crystal	symmetry	case	functional	remark	energy of formation [eV per atom]	lab value
WAs<sub>2</sub>	I4/mmm	-	r2SCAN meta-GGA	doubtful: it includes the strain energy of another functional's geometry	0.28	-
FeNbS2Se2	P-6m2	-	rVV10	-	-0.68	-
V<sub>4</sub>AlC<sub>3</sub> MAX phase	-	-	DFT (PBE)	-	-0.51	-
rhombohedral LaNiO<sub>3</sub>	-	-	revPBE	-	-2.08	-
SnCdO<sub>2</sub>	P4mm	-	DFT-LDA	-	-1.20	-
GaInBN<sub>3</sub>	P3m1	-	MACE-MPA-0 (machine-learned potential)	-	-0.04	-
Li2Fe2TeO6	C2/m	-	PBE+U	-	-1.79	-
Bi<sub>3</sub>AlO<sub>6</sub>	R3	-	r2SCAN meta-GGA	doubtful: it includes the strain energy of another functional's geometry	-1.61	-
CaCdC<sub>2</sub>O<sub>6</sub>	R-3	-	MACE-MPA-0 (machine-learned potential)	-	-1.99	-
TiZr<sub>2</sub>TaSi<sub>4</sub>	Pmm2	-	vdW-DF-cx	doubtful: it includes the strain energy of another functional's geometry	-0.50	-
Ag<sub>2</sub>InGaO<sub>4</sub>	P2/m	-	DFT (PBEsol)	-	-1.19	-
Ni2P	P-62m	-	DFT (PBEsol)	-	-0.57	formation enthalpy -44 kcal/mol (298 K)
AlB5N3P3	P3m1	-	DFT-LDA	doubtful: it includes the strain energy of another functional's geometry	0.06	-
CaMg2Sb2	P-3m1	-	PET-MAD-S 1.6 (machine-learned potential)	-	-0.90	-
BaPtSn	P-6m2	-	DFT (PBEsol)	-	-0.72	-
MgZnSn4O10	Amm2	-	DFT (PBEsol)	doubtful: it includes the strain energy of another functional's geometry	-1.81	-
Ba<sub>3</sub>Mg<sub>2</sub>Zr<sub>3</sub>Sb<sub>10</sub>	Amm2	-	DFT (PBE)	-	-0.46	-
Ni<sub>2</sub>AuBi	Fm-3m	-	BLYP	-	0.19	-
ZrNiSi<sub>2</sub>	Pmn2<sub>1</sub>	-	DFT (PBEsol)	-	-0.73	-
Os<sub>2</sub>Hg<sub>2</sub>O<sub>7</sub> pyrochlore	-	-	DFT (PBEsol)	doubtful: it includes the strain energy of another functional's geometry	-0.83	-
AuIn<sub>3</sub>	P6<sub>3</sub>/mmc	-	r2SCAN+D4	doubtful: it includes the strain energy of another functional's geometry	-0.03	-
Cu<sub>2</sub>Mn<sub>3</sub>SbO<sub>8</sub>	R-3m	-	PBE+U	-	-1.67	-
ScCrGe<sub>2</sub>	Cmcm	-	DFT (PBE)	doubtful: it includes the strain energy of another functional's geometry	-0.15	-
TaHfSi	P3<sub>2</sub>12	-	DFT (PBEsol)	-	-0.35	-
WSSe	-	sheet	r2SCAN meta-GGA	-	-0.46	-
TaTiWC<sub>3</sub>	I4mm	-	DFT (PBE)	-	-0.52	-
GeSiCSn	Pmm2	-	MS2	doubtful: it includes the strain energy of another functional's geometry	0.44	-
NiO	R-3m	-	rSCAN	doubtful: it includes the strain energy of another functional's geometry	-1.18	formation enthalpy -239.7 kJ/mol (powder, 298 K, experimental value from Kubaschewski's thermochemical tables)
Hf2Cr3CN4	R-3m	-	DFT-LDA	doubtful: it includes the strain energy of another functional's geometry	-1.14	-
NbC	F-43m	-	DFT (PBEsol)	-	0.03	NbC (cubic face-centered, Fm-3m): formation enthalpy -33.7 kcal/mol
BaCaTi2O6	P4mm	-	DFT (PBEsol)	-	-3.22	-
Mg<sub>5</sub>STe<sub>4</sub>	I4/mmm	-	DFT (PBE)	-	-0.89	-